Crystal & Space group & Case & Functional & Remark & Result & measured \\
\hline
GdZrP & I4/mmm & - & r2SCAN meta-GGA & - & bulk modulus B_0 97 GPa & - \\
arsenic trioxide & P2_1, monoclinic & F interstitial (F(i)) & the study of a defect in DD-RSH-CAM (with r²SCAN+rVV10's lattice and size correction) & - & donor level below the CBM (DD-RSH-CAM) 3.42 eV; DD-RSH-CAM acceptor ionisation energy of the defect, measured from the valence band edge 2.21 eV; deepest defect level from the nearest band edge (DD-RSH-CAM) 2.21 eV & - \\
La5Si3 & P63/mcm & - & r²SCAN+rVV10 & - & average volume per atom 29.8 Å^3/atom & La5Si3 (I4/mcm): volume = 28.05 Å³/atom (diffraction) \\
W2Y5O12 & C2/m, monoclinic & - & r²SCAN+rVV10 & - & calculated density 6.69 g/cc; signed distance to the hull of all other phases (positive above) 17 meV atom⁻¹; cohesive energy 7.25 eV atom⁻¹ & - \\
ilmenite CdTiO3 & R-3 & (0001) surface & the study of adsorption in HSE06 (starting from r²SCAN's structures) & - & E_ads of OH (HSE06) 2.26 eV & - \\
Ba2H3I & P-3m1, trigonal & - & HSE06 hybrid DFT & - & computed minimum direct band gap 3.55 eV; computed energy gap including spin-orbit interaction 3.15 eV & - \\
Ga3MgSc5 & P6_3/mcm, hexagonal & (10-10) face & r2SCAN meta-GGA & on the ScMgGa side of (10−10), O next to Mg and Sc, H to Ga and Sc & r2SCAN H2O* dissociation barrier 0.17 eV; final-state energy for H2O dissociation onto adjacent sites (r2SCAN) -3.18 eV; TS energy for H2O bond scission calculated with the r2SCAN meta-GGA -0.809 eV & - \\
Mo2AlC MAX phase & P63/mmc & interstitial F & r2SCAN meta-GGA & - & E_bind (single F interstitial) 1.77 eV; V(host + one F atom) − V(host) 8.3 Å³; Δμ_tot of the cell upon incorporation of a single F atom 0.00 Bohr magnetons & - \\
FeReSi & P3m1, trigonal & - & r2SCAN meta-GGA & - & calculated density 11.95 g/cc; signed distance to the hull of all other phases (positive above) 136 meV atom⁻¹; cohesive energy 5.69 eV atom⁻¹; N(E_F) 0.51 per eV per atom & - \\
hemimorphite (Zn4Si2O7(OH)2·H2O) & - & - & r2SCAN meta-GGA & - & hydrogenic donor ionization energy E_D 237.0 meV; donor Bohr radius 5.6 angstrom; effective static dielectric constant seen by a point charge 5.8 & - \\
WErC2 & Pnma, orthorhombic & - & r2SCAN meta-GGA & - & bulk modulus B_0 224 GPa & - \\
olivine-type InLiSiO4 & - & - & r2SCAN meta-GGA & - & elongation of the equilibrium morphology 1.19; particle flatness (Wulff model) 1.14; percentage area of the main crystallographic form in the equilibrium habit 31 %; weighted surface energy of the Wulff shape 1.199 J m⁻²; formation energy of a 5-nanometer particle -2.390 eV atom⁻¹; particle sphericity from the Wulff construction 0.92 & - \\
Bi12CoO20 & I23 & - & r2SCAN meta-GGA & the magnetic order is undecided & maximum local moment m_max 2.93 Bohr magnetons; magnetic polarization J 0.11 T; min(E_non-FM) − E_FM 0.0 meV per magnetic atom & - \\
Co6Si2B & P-62m, hexagonal & without spin polarization & r2SCAN meta-GGA & - & enthalpy of formation -0.12 eV atom⁻¹ & - \\
δ-LiV2O5 & Cmcm & - & r2SCAN meta-GGA & - & calculated density 3.16 g/cc; signed distance to the hull of all other phases (positive above) 37 meV atom⁻¹; cohesive energy 5.70 eV atom⁻¹ & - \\
Zr6N5 & C2/m, monoclinic & - & r2SCAN meta-GGA & - & enthalpy of formation -1.80 eV atom⁻¹ & - \\
AlHf3N & Cmcm, orthorhombic & - & r²SCAN+rVV10 & - & calculated density 11.61 g/cc; signed distance to the hull of all other phases (positive above) -34 meV atom⁻¹; cohesive energy 6.80 eV atom⁻¹; N(E_F) 0.46 per eV per atom & AlHf3N (phase not stated): density = 11.2 g/cm³ (ceramic) \\
Al2CuIr & P4/mmm, tetragonal & - & r²SCAN+rVV10 & - & calculated density 9.83 g/cc; signed distance to the hull of all other phases (positive above) 88 meV atom⁻¹; cohesive energy 5.42 eV atom⁻¹; N(E_F) 0.25 per eV per atom & - \\
realgar (tetraarsenic tetrasulfide) & - & (011) face & r²SCAN+rVV10 & - & surface energy 0.17 J m⁻² & - \\
ReInSrO6 & P-31c, trigonal & (0001) face & r2SCAN meta-GGA & - & surface energy 0.65 J m⁻² & - \\
Bi2O2Te & I4/mmm & - & r²SCAN+rVV10 & - & calculated density 9.58 g/cc; signed distance to the hull of all other phases (positive above) -32 meV atom⁻¹; cohesive energy 3.68 eV atom⁻¹ & - \\
Al2SiTe & I-42d, tetragonal & - & HSE06 hybrid DFT & - & computed minimum direct band gap 1.57 eV; computed energy gap including spin-orbit interaction 1.44 eV & - \\
orthorhombic perovskite bismuth indate & Pna2_1, orthorhombic & (110) face & r²SCAN+rVV10 & - & surface energy 1.08 J m⁻² & - \\
ordered CuAlTe0.5Se1.5 & C2, monoclinic & - & DD-r²SCANH with spin-orbit coupling & - & computed band gap 2.24 eV & - \\
λ-lanthanum borate & - & (011) face & r2SCAN meta-GGA & - & surface energy 0.95 J m⁻² & - \\
ordered MgTe0.5Se0.5 & R3m, rhombohedral & Au substituting for Mg (Au(Mg)) & the study of a defect (r²SCAN+rVV10, against HSE06's band edges, with one trapped carrier's self-interaction removed) & - & E_form (mid-gap Fermi level, growth conditions favoring the defect) 1.06 eV & - \\
Mg4Nb2O9 & P-3c1 & - & r2SCAN meta-GGA & - & bulk modulus B_0 160 GPa & - \\
Sr2ZnGe2O7 & P-421m & - & the study of doping limits (r²SCAN, against HSE06's band edges) & - & CBM energy minus n-type Fermi-level pinning energy 0.35 eV; VBM-referenced Fermi energy at the hole-doping limit 1.76 eV; doping limit (lesser of n-type and p-type) 0.35 eV & - \\
Y2(CN2)3 & C2/m & - & a fit to the RPA's screening (on r²SCAN's bands) & - & range-separation parameter μ 1.38 Å⁻¹ & - \\
Sr3Ni7N4 & Immm & - & r2SCAN meta-GGA & - & maximum local moment m_max 0.53 Bohr magnetons; magnetic polarization J 0.00 T; magnitude of the spin polarisation P at the Fermi energy 0.00 %; min(E_non-FM) − E_FM -9 meV per magnetic atom & - \\
ZrPtGe2 & P4/nmm & (111) surface & r2SCAN meta-GGA & - & surface energy 1.38 J m⁻² & - \\
W3B2 & P4/mbm, tetragonal & - & DFT-LDA & - & average volume per atom 11.2 Å^3/atom & - \\